{"formula": "Hf2C(10-11) surface", "sg": "R-3m", "case": "d_slab = 11.1 Å", "xc": "r2SCAN", "electronic DOS in a window of about ±0.2 eV centered on the Fermi energy [states/eV per atom]": 0.588}
{"formula": "MgAlInSnO6", "sg": "R3", "xc": "r2SCAN", "stiffness matrix element C44 [GPa]": 80.76, "ΔH_mix relative to MgIn2SnO6 (R3) and MgAl2SnO6 (R3) [meV per atom]": 14.38, "polycrystalline Poisson's ratio ν (Hill average)": 0.291, "longitudinal sound velocity vl (polycrystalline) [km s⁻¹]": 7.312, "aggregate shear-wave velocity VS [km s⁻¹]": 3.972, "Debye temperature from elastic constants [K]": 594.5}
{"formula": "Li2MnBr4", "sg": "Cmmm", "case": "point defect Se_Br (5-fold site), substitution level 1/16", "xc": "PBEsol+DMFT", "largest local d moment surviving at long times in the paramagnet [μB]": 4.867, "instantaneous d-shell moment (maximum over sites) [μB]": 4.880}
{"formula": "InGaSe3", "sg": "C2/m", "xc": "rVV10", "remark": "without LO-TO splitting", "highest-frequency Γ mode without LO–TO splitting [cm-1]": 248}
{"formula": "Au6CuAl2", "sg": "Fmmm", "xc": "r2SCAN+D3(BJ)-ATM", "volume per atom [A^3/atom]": 16}
{"formula": "LaHCl2", "sg": "R3m", "case": "neutral Cu interstitial, 28-atom cell", "xc": "r2SCAN+D3(BJ)", "total spin moment ms of the cell [μB]": 1, "maximum local spin moment [μB]": 0.117}
{"formula": "Fe9O10", "sg": "P-1", "xc": "r2SCAN", "remark": "not the ground state", "electronic DOS in a window of about ±0.4 eV centered on the Fermi energy [states/eV per atom]": 0.308, "electron spin polarization in an energy window around EF [%]": -99.96, "maximum local spin moment [μB]": 3.752}
{"formula": "ZrAg5(110) surface", "sg": "P4/mmm", "case": "d_slab = 8.3 Å", "xc": "PET-MAD-S 1.6 (machine-learned potential)", "surface energy γ [J/m^2]": 1.2}
{"formula": "Ca2AgIn", "sg": "Fm-3m", "xc": "HSE06", "remark": "doubtful: it includes the strain energy of another functional's geometry", "heat of formation [eV atom⁻¹]": -0.4}
{"formula": "ThAu2In", "sg": "Fm-3m", "case": "(110) surface, 10.0 Å film", "xc": "r2SCAN", "mean distance to the closest neighbouring atom [Å]": 2.989, "geometric slab thickness excluding atomic radii [Å]": 8.027, "closest atom–atom distance [Å]": 2.910}
{"formula": "orthorhombic lanthanum scandate", "xc": "HSE06", "a [Å]": 5.791, "b-axis lattice constant [Å]": 8.085, "cell parameter along the c axis [Å]": 5.660, "experiment": "a = 5.791, b = 8.095, c = 5.68 Å (diffraction, on the paper's own axes)"}
{"formula": "FeRu4Co4Ni", "sg": "P4/m", "xc": "TM", "remark": "doubtful: it includes the strain energy of another functional's geometry", "heat of formation [eV atom⁻¹]": 0.2}
{"formula": "osmium ditelluride(100) surface", "sg": "Pnnm", "case": "d_slab = 10.5 Å", "xc": "r2SCAN", "remark": "doubtful", "work function Φ [eV]": 4.6}
{"formula": "SrPt3Ga4", "sg": "P4/mmm", "xc": "BEEF-vdW", "heat of formation [eV atom⁻¹]": -0.7}
{"formula": "Pd3AuSb8(0001) surface", "sg": "R-3", "case": "d_slab = 7.5 Å", "xc": "optB88-vdW", "work function Φ [eV]": 4.8}
{"formula": "Sc6Ir5Pt", "sg": "Cmmm", "xc": "LDA", "electronic DOS in a window of about ±0.4 eV centered on the Fermi energy [states/eV per atom]": 0.351}
{"formula": "TiPtNiZn", "sg": "I-4m2", "case": "Hf substituting for Ti, 1 in 8", "xc": "r2SCAN", "a [Å]": 3.871, "cell parameter along the c axis [Å]": 7.307, "mean dopant–neighbour distance over the 12 closest atoms [Å]": 2.729, "volume change per atom [%]": 1.253}
{"formula": "SrFeB", "sg": "P4/nmm", "xc": "PBEsol+DMFT", "largest local d moment surviving at long times in the paramagnet [μB]": 0.580, "instantaneous d-shell moment (maximum over sites) [μB]": 1.749, "mass enhancement factor": 1.667}
{"formula": "Pd3Cu2", "sg": "I4/mmm", "xc": "r2SCAN", "compression modulus [GPa]": 176}
{"formula": "Cd3Zn2S3Te2", "sg": "I-4m2", "case": "point defect V_Zn⁰, supercell size: 30 atoms, reference: pure elements", "xc": "PBEsol", "ΔEf [eV]": 2.5}
{"formula": "ordered Cd0.4Zn0.6Te", "sg": "Cm", "case": "point defect Ga_Cd (site 2 of 2), substitution level 1/6", "xc": "HSE06", "remark": "doubtful: the moment doesn't fit the electron count, so bands are partly filled on this k-mesh", "calculated width of the largest electronic gap close to EF [eV]": 1.230, "calculated ε(lowest unoccupied) − ε(highest occupied) [eV]": 0.000, "total spin moment ms of the cell [μB]": 0.750, "maximum local spin moment [μB]": 0.188, "experiment": "Cd0.4Zn0.6Te (alloy, zinc blende, F-43m): optical gap = 1.7 eV (film, direct; thermally evaporated, annealed at 400 C in Ar, UV-VIS-NIR spectroscopy)"}
{"formula": "Hf4ZrCN4", "sg": "I4mm", "case": "point defect V_C⁰, supercell size: 50 atoms, reference: pure elements", "xc": "r2SCAN", "ΔEf [eV]": 2.2}
{"formula": "CuRh2Sn2", "sg": "Pmma", "case": "point defect Cu_Rh⁰ (11-fold site), supercell size: 30 atoms, reference: pure elements", "xc": "PBEsol", "ΔEf [eV]": 0.9}
{"formula": "HMnNiO3", "sg": "Cmc21", "case": "point defect Ag_Mn, substitution level 1/4", "xc": "PBEsol", "remark": "doubtful: the moment doesn't fit the electron count, so bands are partly filled on this k-mesh", "calculated ε(lowest unoccupied) − ε(highest occupied) [eV]": 0.000}